{"formula": "B₂Te₃", "sg": "R3̄c", "xc": "r2SCAN+rVV10", "remark": "without LO-TO splitting", "ω_max(Γ) [cm-1]": 675}
{"formula": "Sn₃PbS₂Se₂", "case": "2D sheet, +0.75% biaxial strain in its plane", "xc": "PBE0@PBE", "remark": "doubtful", "conduction band minimum below the vacuum level [eV]": 2.8}
{"formula": "KScZr₂O₆", "sg": "P4/mmm", "xc": "HSE06", "calculated band gap [eV]": 3.0}
{"formula": "BeCdNI", "sg": "P3m1", "case": "at 5 GPa", "xc": "PBE", "calculated band gap [eV]": 0.9}
{"formula": "Pt₄Ni₂Ge₂Si", "sg": "Amm2", "case": "-3% biaxial strain in the (001) plane, other dimensions held", "xc": "PBE", "electronic density of states near the Fermi level (within about 0.2 eV) [states/eV per atom]": 0.217}
{"formula": "chalcopyrite AgAlTe₂", "case": "+0.8% biaxial strain in the (001) plane", "xc": "rev-vdW-DF2", "cell volume per atom [Å^3/atom]": 31, "experiment": "unstrained AgAlTe2 (I-42d): volume = 29.31 Å³/atom (diffraction)"}
{"formula": "RbCuTe", "sg": "P4/nmm", "case": "+1% biaxial strain in the (001) plane, other dimensions held", "xc": "PBE", "remark": "without LO-TO splitting", "ω_max(Γ) [cm-1]": 112}
{"formula": "Ge₅Sn₃", "sg": "P3m1", "xc": "PBEsol", "ρ_calc [g cm⁻³]": 5.510, "average nearest-neighbor distance [angstrom]": 2.576, "lattice constant a [angstrom]": 4.237, "length of lattice vector c [angstrom]": 13.94, "average nearest-neighbor distance at the 4-coordinate Sn site [angstrom]": 2.623}